DFT (PBEsol) run on rhombohedral Mg2Hg2S3Se [R3m] finished: ΔEf = -0.78 eV per atom
DFT (r2SCAN) run on W2Ti [Cmmm] finished: ρ(300 K) = 16.8 μΩ cm
DD-r²SCANH run on CuAu-I GaAlAs2 finished: calculated energy band gap = 1.89 eV
hybrid DFT (HSE06) run on tetragonal LaRh2Si2N [I4/mmm], +4.5% biaxial strain in the (100) plane, other dimensions held finished: calculated energy band gap = 0.00 eV
r²SCAN+D3(BJ)-ATM run on monoclinic YSeO3F [P21/m], +0.75% uniaxial strain along [100] finished: average volume per atom = 16.6 Å3/atom
DFT (r2SCAN) run on tetragonal Ti3Pt2Ga [P4/mmm] finished: average volume per atom = 15.3 Å3/atom
HSE12s run on cubic Ca4Ga6O13 [I-43m], on the lattice of Ca4Al6O13 finished: wavenumber of the lowest-lying optical phonon at the Brillouin zone centre (negative if imaginary) = -52.67 1/cm
DFT (r2SCAN) run on rhombohedral Mo2Ru4AgAl [R-3m], -1.2% uniaxial strain along [0001] (remark: without LO-TO splitting) finished: highest phonon wavenumber at q = 0 (without LO–TO splitting) = 377 1/cm
DFT (r2SCAN) run on half-Heusler NbFeBi finished: directionally averaged hole effective mass (harmonic mean) = 0.958 m_e
optPBE-vdW run on monoclinic In4N2PAs [Cm] finished: average volume per atom = 21.9 Å3/atom
mBEEF run on alpha-quartz germanium oxide, +0.8% uniaxial strain along [1-100] finished: calculated minimum direct energy gap = 4.290 eV; vs observed: unstrained GeO2 (hexagonal, quartz type, P3121): band gap = 6.6 eV
DFT (r2SCAN) run on tetragonal ZrMo2N [P4/nmm], on the lattice of ZrNb2N finished: mean distance to the closest neighbouring atom = 2.394 Å, mean first-shell distance ⟨R⟩ for the Mo site = 2.765 Å
DFT (r2SCAN) run on tetragonal Pt2AgAu5 [I4/mmm], -2% uniaxial strain along [110] finished: length of lattice vector a = 5.756 Å, unit-cell parameter c = 8.131 Å, ρ_calc = 18.29 g/cc, mean distance to the closest neighbouring atom = 2.855 Å, min. Ag–1NN distance = 2.855 Å, distance from Ag to its farthest first-shell neighbor = 2.897 Å
hybrid DFT (HSE06) run on Hf2Ge [I4/mcm], +3% shear strain between [001] and [110] finished: calculated energy band gap = 0.00 eV; vs observed: unstrained Hf2Ge (I4/mcm): band gap = 0 eV (metallic, no gap)
r²SCAN+D3(BJ)-ATM run on rhombohedral Zn2InGa3O8 [R-3m] finished: ΔEf = -1.95 eV per atom
DFT (r2SCAN) run on Na3H2At [I4/mmm], -1% biaxial strain in the (001) plane (remark: without LO-TO splitting) finished: highest phonon wavenumber at q = 0 (without LO–TO splitting) = 774 1/cm
PBEsol+DMFT run on rhombohedral SbRuO3 [R3c] finished: largest paramagnetic-state d-shell local moment at long times = 0.209 μB, maximum short-time (τ = 0) d-shell moment = 1.348 μB, ratio of the quasiparticle effective mass to the band mass = 1.262
DFT (PBEsol) run on triclinic InAu2Sb [P1] finished: calculated energy band gap = 0.00 eV
DFT (PBEsol) run on hexagonal MgLaCu2 [P63/mmc] finished: N(E) within ~0.2 eV of EF = 0.801 states/eV per atom
PET-MAD-S 1.6 (machine-learned potential) run on tetragonal Pd8TeS [P-4] finished: ΔEf = -0.20 eV per atom
MACE-MPA-0 (machine-learned potential) run on tetragonal CuAl3As2S2 [P-4m2] finished: wavenumber of the lowest-lying optical phonon at the Brillouin zone centre (negative if imaginary) = 66.87 1/cm
hybrid DFT (HSE06) run on monoclinic Co2AgAl2 [C2/m] (remark: doubtful) finished: average volume per atom = 14.2 Å3/atom
hybrid DFT (HSE06) run on cubic Cu3AsS4 [P-43m], +2% biaxial strain in the (111) plane finished: strain energy Es = 6.575 meV/atom, average in-plane stress (tensile positive) = 2.770 GPa
M11-L run on trigonal TiMo3Ga2C2 [P3m1] finished: calculated energy band gap = 0.00 eV
r²SCAN+D3(BJ)-ATM run on B3 aluminium phosphide, +3.6% uniaxial strain along [111] (remark: without LO-TO splitting) finished: highest phonon wavenumber at q = 0 (without LO–TO splitting) = 437 1/cm; vs observed: unstrained AlP (zincblende, F-43m): zone-centre TO phonon = 54.5 meV
vdW-DF3-opt1 run on BaMgGa [P4/nmm] (remark: doubtful: it includes the strain energy of another functional's geometry) finished: ΔEf = -0.36 eV per atom
DFT (r2SCAN) run on trigonal MgBeZn2Te4 [P3m1] (remark: without LO-TO splitting) finished: highest phonon wavenumber at q = 0 (without LO–TO splitting) = 456 1/cm
hybrid DFT (HSE06) run on hexagonal MgAgBi [P63mc] finished: average volume per atom = 24.6 Å3/atom
DFT (r2SCAN) run on orthorhombic Hf3ZrCN3 [Pmmm] finished: length of lattice vector a = 3.232 Å, b-axis length = 4.566 Å, unit-cell parameter c = 6.471 Å, ρ_calc = 11.84 g/cc, mean distance to the closest neighbouring atom = 2.275 Å
DFT (PBEsol) run on Cd2Hg2ZnS5 [R3m] finished: wavenumber of the lowest-lying optical phonon at the Brillouin zone centre (negative if imaginary) = 21.57 1/cm, average lattice thermal conductivity at 300 K = 1.751 W/m-K, κL perpendicular to c at 300 K = 2.122 W/m-K, average lattice thermal conductivity of the isotopically pure crystal at 300 K = 1.775 W/m-K
DFT (r2SCAN) run on tetragonal BeCd3S4 [I-42m] (remark: without LO-TO splitting) finished: highest phonon wavenumber at q = 0 (without LO–TO splitting) = 486 1/cm
DFT (r2SCAN) run on InAlAsSb [P2221] finished: wavenumber of the lowest-lying optical phonon at the Brillouin zone centre (negative if imaginary) = 47.37 1/cm